According to GW (G0W0 from r2SCAN), ordered Cd₀.₄Hg₀.₄Zn₀.₂Se₀.₆S₀.₄ in Cm, no. 8 has a calculated E_gap of 0.86 eV.

At the DSH level, ordered Sc₀.₅Ga₀.₂₅Al₀.₂₅N in I4̄, no. 82 shows a calculated E_gap of 4.63 eV.

At the HSE06 hybrid DFT level, Ir₇Sn in Fm3̄m, no. 225 (fixed Ir₇Al cell) shows a calculated E_gap of 0.00 eV.

According to evGW0@PBEsol, ordered Zr₀.₅Ti₀.₅SeHBr in R3m, no. 160 has a calculated E_gap of 2.74 eV.

According to HSE06 hybrid DFT, InGa6P3As4 in R3m (+1% biaxial strain in the (0001) plane) has a calculated E_gap of 1.44 eV.

At the r2SCAN meta-GGA level, Nb7Mo in P4/mmm (+1.5% biaxial strain in the (110) plane, other dimensions held) shows a calculated E_gap of 0.00 eV.

According to HSE06 hybrid DFT, SrCu2O3 in Cmmm (+1.2% shear strain between [001] and [010]) has a calculated E_gap of 0.00 eV.

According to HSE06 hybrid DFT, Ca₃GdNP₂ in Immm, no. 71 has a calculated E_gap of 0.94 eV.

At the HSE06 hybrid DFT level, Y₂PtZn in P4/mmm, no. 123 (fixed Y₂NiZn cell) shows a calculated E_gap of 0.00 eV.

At the HSEsol level, scheelite-type CaMoO₄ shows a calculated E_gap of 4.99 eV. Experimentally, CaMoO4 (I41/a) has a band gap of 3.79 eV (tetragonal scheelite, powder, UV-vis diffuse reflectance).

According to DFT (PBEsol), Hf5WCo4 in P4/mmm has a calculated E_gap of 0.00 eV.

According to LDA+U, Ti₃SbO₂ in P3̄m1, no. 164 (P = 6 GPa) has a calculated E_gap of 0.00 eV.

At the HSE06 hybrid DFT level, orthorhombic MoGe₂ shows a calculated E_gap of 0.00 eV. Experiment gives MoGe2 (phase not stated) a band gap of 0 eV (metallic, no gap).

At the HSE06 hybrid DFT level, Cd4Pd2GaAl in P-6m2 (+2.4% biaxial strain in the (0001) plane, other dimensions held) shows a calculated E_gap of 0.00 eV.

At the HSE06+D3(BJ) level, Hf₂Sn₃S₄Se₆ in P3m1, no. 156 (+1.5% (0001) biaxial strain, out-of-plane dimension fixed) shows a calculated E_gap of 1.28 eV.

According to HSE12s, Sc₄PtNi₂Al in R3̄m, no. 166 has a calculated E_gap of 0.00 eV.

According to DFT-LDA, PbH₄ in I4̄3m, no. 217 has a calculated E_gap of 4.33 eV.

At the rVV10 level, Cr2OSBr2 in Pmmn (at 0.5 GPa) shows a calculated E_gap of 0.33 eV.

At the HSE06 hybrid DFT level, wollastonite-type CaGeO₃ (under biaxial strain of +0.8% in the (001) plane) shows a calculated E_gap of 5.32 eV.

According to evGW0@PBEsol, C2Cl4N3P in Cmcm (at 8 GPa) has a calculated E_gap of 5.35 eV.

According to PBEsol0, CO₂ in P4₂/mnm, no. 136 (P = 2 GPa) has a calculated E_gap of 9.08 eV.

According to mTASK, a sheet of WMoS3Se (+2% uniaxial strain in its plane, at right angles to a shortest lattice vector, other dimensions held) has a calculated E_gap of 1.72 eV.

At the HSE06 hybrid DFT level, MgNi₅Sn in P4/mmm, no. 123 shows a calculated E_gap of 0.00 eV.

At the HSE06 hybrid DFT level, LaCoGe₃ in I4mm, no. 107 (under biaxial strain of +2% in the (001) plane) shows a calculated E_gap of 0.00 eV. Experiment gives unstrained LaCoGe3 (I4mm) a band gap of 0 eV (a metal, no gap).

At the r2SCAN meta-GGA level, a nanosheet of HfSnSSe₃ (fixed TiSnSSe₃ cell) shows a calculated E_gap of 0.00 eV.

At the optB86b-vdW level, C₃H₅NTe₂ in P1̄, no. 2 (P = 2 GPa) shows a calculated E_gap of 1.70 eV.

At the r2SCAN meta-GGA level, Zr4CrAlN2 in P-6m2 (remark: doubtful) shows a calculated E_gap of 0.00 eV.

At the HSE06+D3(BJ) level, AuAgBr₅ in C2/m, no. 12 (under biaxial strain of +1.6% in the (100) plane) shows a calculated E_gap of 0.00 eV.

At the OFR2 level, Au₂CdGeSe₂Te₂ in Fmm2, no. 42 shows a calculated E_gap of 0.00 eV.

At the DFT-LDA level, C₂₂H₁₈B₂ in P2₁/c, no. 14 shows a calculated E_gap of 2.12 eV.

According to r2SCAN meta-GGA, TlGa₂ in I4/mmm, no. 139 has a calculated E_gap of 0.00 eV.

At the evGW@r2SCAN level, SiSb4Te7 in P-3m1 (remark: doubtful) shows a calculated E_gap of 0.42 eV.